Simulation summary

Lu2Si2O7 (C2/m), temperature: 300 | Boltzmann equation in PET-MAD, on a structure that the potential relaxed and DFT didn't | share of the lattice thermal conductivity that is tunnelling between modes at 300 K by the Boltzmann equation in a learned potential: 2.86 % | share of the heat-carrying phonons' scattering that is by four-phonon collisions at 300 K by the Boltzmann equation in a learned potential: 12.3 % | free path beyond which half of the heat is carried at 300 K by the Boltzmann equation in a learned potential: 55.9 nm | lattice thermal conductivity along a at 300 K by the Boltzmann equation in a learned potential: 8.36 W/(m K) | lattice thermal conductivity along b at 300 K by the Boltzmann equation in a learned potential: 5.86 W/(m K) | lattice thermal conductivity along c at 300 K by the Boltzmann equation in a learned potential: 7.75 W/(m K) [expt.: thermal conductivity = 4.4 W/(m K) (295 K)]
potassium orthostannate (K4SnO4) (C2/c), temperature: 300 | Boltzmann equation in PET-MAD, on a structure that the potential relaxed and DFT didn't | share of the lattice thermal conductivity that is tunnelling between modes at 300 K by the Boltzmann equation in a learned potential: 35.00 % | share of the heat-carrying phonons' scattering that is by four-phonon collisions at 300 K by the Boltzmann equation in a learned potential: 20.0 % | free path beyond which half of the heat is carried at 300 K by the Boltzmann equation in a learned potential: 5.9 nm | lattice thermal conductivity along a at 300 K by the Boltzmann equation in a learned potential: 1.16 W/(m K) | lattice thermal conductivity along b at 300 K by the Boltzmann equation in a learned potential: 1.05 W/(m K) | lattice thermal conductivity along c at 300 K by the Boltzmann equation in a learned potential: 1.15 W/(m K)
Ag2MgPtS4 (C2/m), temperature: 300 | Boltzmann equation in PET-MAD, on a structure that the potential relaxed and DFT didn't | share of the lattice thermal conductivity that is tunnelling between modes at 300 K by the Boltzmann equation in a learned potential: 2.11 % | share of the heat-carrying phonons' scattering that is by four-phonon collisions at 300 K by the Boltzmann equation in a learned potential: 12.7 % | free path beyond which half of the heat is carried at 300 K by the Boltzmann equation in a learned potential: 30.2 nm | lattice thermal conductivity along a at 300 K by the Boltzmann equation in a learned potential: 7.68 W/(m K) | lattice thermal conductivity along b at 300 K by the Boltzmann equation in a learned potential: 7.96 W/(m K) | lattice thermal conductivity along c at 300 K by the Boltzmann equation in a learned potential: 3.78 W/(m K)
BaPtO3 (P63cm), temperature: 300 | Boltzmann equation in PET-MAD, on a structure that the potential relaxed and DFT didn't | share of the lattice thermal conductivity that is tunnelling between modes at 300 K by the Boltzmann equation in a learned potential: 4.28 % | share of the heat-carrying phonons' scattering that is by four-phonon collisions at 300 K by the Boltzmann equation in a learned potential: 4.2 % | free path beyond which half of the heat is carried at 300 K by the Boltzmann equation in a learned potential: 26.6 nm | lattice thermal conductivity along a at 300 K by the Boltzmann equation in a learned potential: 2.26 W/(m K) | lattice thermal conductivity along b at 300 K by the Boltzmann equation in a learned potential: 2.26 W/(m K) | lattice thermal conductivity along c at 300 K by the Boltzmann equation in a learned potential: 26.11 W/(m K)
AgSi4As3 (P-43m), temperature: 300, grain: 50 | Boltzmann equation in PET-MAD, on a structure that the potential relaxed and DFT didn't | share of the lattice thermal conductivity that is tunnelling between modes at 300 K by the Boltzmann equation in a learned potential: 8.79 % | share of the heat-carrying phonons' scattering that is by four-phonon collisions at 300 K by the Boltzmann equation in a learned potential: 14.5 % | free path beyond which half of the heat is carried at 300 K by the Boltzmann equation in a learned potential: 6.0 nm | lattice thermal conductivity along a at 300 K by the Boltzmann equation in a learned potential: 2.18 W/(m K) | lattice thermal conductivity along b at 300 K by the Boltzmann equation in a learned potential: 2.18 W/(m K) | lattice thermal conductivity along c at 300 K by the Boltzmann equation in a learned potential: 2.18 W/(m K)
BaBiCuTe3 (Pnma), temperature: 300 | Boltzmann equation in PET-MAD, on a structure that the potential relaxed and DFT didn't | share of the lattice thermal conductivity that is tunnelling between modes at 300 K by the Boltzmann equation in a learned potential: 24.67 % | share of the heat-carrying phonons' scattering that is by four-phonon collisions at 300 K by the Boltzmann equation in a learned potential: 10.4 % | free path beyond which half of the heat is carried at 300 K by the Boltzmann equation in a learned potential: 9.5 nm | lattice thermal conductivity along a at 300 K by the Boltzmann equation in a learned potential: 0.65 W/(m K) | lattice thermal conductivity along b at 300 K by the Boltzmann equation in a learned potential: 1.07 W/(m K) | lattice thermal conductivity along c at 300 K by the Boltzmann equation in a learned potential: 0.51 W/(m K)
Ba2Sr2AlAsO8 (Pc), temperature: 300 | Boltzmann equation in PET-MAD, on a structure that the potential relaxed and DFT didn't | share of the lattice thermal conductivity that is tunnelling between modes at 300 K by the Boltzmann equation in a learned potential: 47.45 % | share of the heat-carrying phonons' scattering that is by four-phonon collisions at 300 K by the Boltzmann equation in a learned potential: 16.0 % | free path beyond which half of the heat is carried at 300 K by the Boltzmann equation in a learned potential: 3.5 nm | lattice thermal conductivity along b at 300 K by the Boltzmann equation in a learned potential: 0.97 W/(m K) | lattice thermal conductivity along c at 300 K by the Boltzmann equation in a learned potential: 0.78 W/(m K)
SrCu6O4 (Pban), temperature: 300 | Boltzmann equation in PET-MAD, on a structure that the potential relaxed and DFT didn't | share of the lattice thermal conductivity that is tunnelling between modes at 300 K by the Boltzmann equation in a learned potential: 15.32 % | share of the heat-carrying phonons' scattering that is by four-phonon collisions at 300 K by the Boltzmann equation in a learned potential: 14.1 % | free path beyond which half of the heat is carried at 300 K by the Boltzmann equation in a learned potential: 12.6 nm | lattice thermal conductivity along a at 300 K by the Boltzmann equation in a learned potential: 2.22 W/(m K) | lattice thermal conductivity along b at 300 K by the Boltzmann equation in a learned potential: 1.73 W/(m K) | lattice thermal conductivity along c at 300 K by the Boltzmann equation in a learned potential: 1.31 W/(m K)
NaLi2BaYCd2Sb4 (P21/m), temperature: 300 | Boltzmann equation in PET-MAD, on a structure that the potential relaxed and DFT didn't | share of the lattice thermal conductivity that is tunnelling between modes at 300 K by the Boltzmann equation in a learned potential: 9.88 % | share of the heat-carrying phonons' scattering that is by four-phonon collisions at 300 K by the Boltzmann equation in a learned potential: 6.2 % | free path beyond which half of the heat is carried at 300 K by the Boltzmann equation in a learned potential: 34.5 nm | lattice thermal conductivity along a at 300 K by the Boltzmann equation in a learned potential: 1.49 W/(m K) | lattice thermal conductivity along b at 300 K by the Boltzmann equation in a learned potential: 1.84 W/(m K) | lattice thermal conductivity along c at 300 K by the Boltzmann equation in a learned potential: 1.37 W/(m K)
MgAl2SiAs4 (P-42m), temperature: 300 | Boltzmann equation in PET-MAD, on a structure that the potential relaxed and DFT didn't | share of the lattice thermal conductivity that is tunnelling between modes at 300 K by the Boltzmann equation in a learned potential: 0.38 % | share of the heat-carrying phonons' scattering that is by four-phonon collisions at 300 K by the Boltzmann equation in a learned potential: 16.7 % | free path beyond which half of the heat is carried at 300 K by the Boltzmann equation in a learned potential: 191.7 nm | lattice thermal conductivity along a at 300 K by the Boltzmann equation in a learned potential: 38.03 W/(m K) | lattice thermal conductivity along b at 300 K by the Boltzmann equation in a learned potential: 38.03 W/(m K) | lattice thermal conductivity along c at 300 K by the Boltzmann equation in a learned potential: 41.14 W/(m K)
CdZnSb4 (P21/c), temperature: 300 | Boltzmann equation in PET-MAD, on a structure that the potential relaxed and DFT didn't | share of the lattice thermal conductivity that is tunnelling between modes at 300 K by the Boltzmann equation in a learned potential: 2.31 % | share of the heat-carrying phonons' scattering that is by four-phonon collisions at 300 K by the Boltzmann equation in a learned potential: 10.7 % | free path beyond which half of the heat is carried at 300 K by the Boltzmann equation in a learned potential: 156.9 nm | lattice thermal conductivity along a at 300 K by the Boltzmann equation in a learned potential: 4.34 W/(m K) | lattice thermal conductivity along b at 300 K by the Boltzmann equation in a learned potential: 4.23 W/(m K) | lattice thermal conductivity along c at 300 K by the Boltzmann equation in a learned potential: 5.42 W/(m K)
MgScIrS4 (Imma), temperature: 300 | Boltzmann equation in PET-MAD, on a structure that the potential relaxed and DFT didn't | share of the lattice thermal conductivity that is tunnelling between modes at 300 K by the Boltzmann equation in a learned potential: 5.48 % | share of the heat-carrying phonons' scattering that is by four-phonon collisions at 300 K by the Boltzmann equation in a learned potential: 10.2 % | free path beyond which half of the heat is carried at 300 K by the Boltzmann equation in a learned potential: 30.3 nm | lattice thermal conductivity along a at 300 K by the Boltzmann equation in a learned potential: 5.83 W/(m K) | lattice thermal conductivity along b at 300 K by the Boltzmann equation in a learned potential: 4.02 W/(m K) | lattice thermal conductivity along c at 300 K by the Boltzmann equation in a learned potential: 3.10 W/(m K)
copper tantalum selenide (Cu3TaSe4) (P-43m), temperature: 300 | Boltzmann equation in PET-MAD, on a structure that the potential relaxed and DFT didn't | share of the lattice thermal conductivity that is tunnelling between modes at 300 K by the Boltzmann equation in a learned potential: 1.56 % | share of the heat-carrying phonons' scattering that is by four-phonon collisions at 300 K by the Boltzmann equation in a learned potential: 14.1 % | free path beyond which half of the heat is carried at 300 K by the Boltzmann equation in a learned potential: 194.3 nm | lattice thermal conductivity along a at 300 K by the Boltzmann equation in a learned potential: 5.97 W/(m K) | lattice thermal conductivity along b at 300 K by the Boltzmann equation in a learned potential: 5.97 W/(m K) | lattice thermal conductivity along c at 300 K by the Boltzmann equation in a learned potential: 5.97 W/(m K)
NaAlGe2O6 (P-31m), temperature: 300 | Boltzmann equation in PET-MAD, on a structure that the potential relaxed and DFT didn't | share of the lattice thermal conductivity that is tunnelling between modes at 300 K by the Boltzmann equation in a learned potential: 5.12 % | share of the heat-carrying phonons' scattering that is by four-phonon collisions at 300 K by the Boltzmann equation in a learned potential: 7.6 % | free path beyond which half of the heat is carried at 300 K by the Boltzmann equation in a learned potential: 11.3 nm | lattice thermal conductivity along a at 300 K by the Boltzmann equation in a learned potential: 9.40 W/(m K) | lattice thermal conductivity along b at 300 K by the Boltzmann equation in a learned potential: 9.40 W/(m K) | lattice thermal conductivity along c at 300 K by the Boltzmann equation in a learned potential: 1.73 W/(m K)
beryllium nitride (Be3N2) (P63/mmc), temperature: 300, grain: 20 | Boltzmann equation in PET-MAD, on a structure that the potential relaxed and DFT didn't | share of the lattice thermal conductivity that is tunnelling between modes at 300 K by the Boltzmann equation in a learned potential: 5.00 % | share of the heat-carrying phonons' scattering that is by four-phonon collisions at 300 K by the Boltzmann equation in a learned potential: 5.0 % | free path beyond which half of the heat is carried at 300 K by the Boltzmann equation in a learned potential: 14.0 nm | lattice thermal conductivity along a at 300 K by the Boltzmann equation in a learned potential: 18.65 W/(m K) | lattice thermal conductivity along b at 300 K by the Boltzmann equation in a learned potential: 18.65 W/(m K) | lattice thermal conductivity along c at 300 K by the Boltzmann equation in a learned potential: 20.94 W/(m K)
ZnAlAsSe (Pmm2), temperature: 300 | Boltzmann equation in PET-MAD, on a structure that the potential relaxed and DFT didn't | share of the lattice thermal conductivity that is tunnelling between modes at 300 K by the Boltzmann equation in a learned potential: 0.22 % | share of the heat-carrying phonons' scattering that is by four-phonon collisions at 300 K by the Boltzmann equation in a learned potential: 10.5 % | free path beyond which half of the heat is carried at 300 K by the Boltzmann equation in a learned potential: 205.0 nm | lattice thermal conductivity along a at 300 K by the Boltzmann equation in a learned potential: 17.84 W/(m K) | lattice thermal conductivity along b at 300 K by the Boltzmann equation in a learned potential: 21.11 W/(m K) | lattice thermal conductivity along c at 300 K by the Boltzmann equation in a learned potential: 14.19 W/(m K)